With r2SCAN meta-GGA, we obtain for Cs2AgAuO2 (space group Fmmm) a volume per atom of 27.1 Å^3/atom.
With r2SCAN meta-GGA, we obtain for LuHO (space group P4/nmm) a volume per atom of 12.7 Å^3/atom.
Calculations on Sr2Ag2NiO2Se2 (space group I4/mmm) with r2SCAN meta-GGA yield a volume per atom of 18.1 Å^3/atom.
Calculations on Rb4Pb3P4S15 (space group P1) with DFT (PBEsol) yield a volume per atom of 27.4 Å^3/atom.
With HSEsol, we obtain for RbBiS2 (space group R-3m) a volume per atom of 27.8 Å^3/atom.
With r2SCAN meta-GGA, we obtain for SrPd3Si2 (space group Imma) a volume per atom of 17.5 Å^3/atom.
Calculations on GeP (germanium phosphide) (space group F-43m) with r²SCAN+rVV10 yield a volume per atom of 22.0 Å^3/atom. In experiments on GeP (C2/m), the volume is 20.75 Å³/atom (90 K, diffraction).
Calculations on HfTiSi (space group P-62m) with DFT (PBE) yield a volume per atom of 17.3 Å^3/atom.
Calculations on LiYCl2 (space group P63/mmc) (no spin) with r2SCAN meta-GGA yield a volume per atom of 19.7 Å^3/atom.
Calculations on OsSbAs (space group P2_1/c) with r2SCAN meta-GGA yield a volume per atom of 19.3 Å^3/atom.
With r2SCAN meta-GGA, we obtain for Sr5PtCd2 (space group Fmmm) a volume per atom of 36.1 Å^3/atom.
With r2SCAN meta-GGA, we obtain for Gd2CuAuGe2 (space group Pmn21) a volume per atom of 20.6 Å^3/atom.
With r2SCAN meta-GGA, we obtain for BiOF (space group P4/nmm) a volume per atom of 13.3 Å^3/atom. When BiOF (P4/nmm) is measured, the volume is 14.66 Å³/atom (diffraction).
With DFT (PBE), we obtain for KCuTe (space group I4/mmm) a volume per atom of 42.4 Å^3/atom. In experiments on KCuTe (P63/mmc), the volume is 28.57 Å³/atom (diffraction).
With r²SCAN+U, we obtain for Sr2CoWO6 (strontium cobalt tungstate) (space group C2/m) a volume per atom of 12.5 Å^3/atom. Measurements on Sr2CoWO6 (P21/c) find a volume of 12.39 Å³/atom (diffraction).
With r2SCAN meta-GGA, we obtain for U5Ni3C (space group Ama2) a volume per atom of 18.2 Å^3/atom.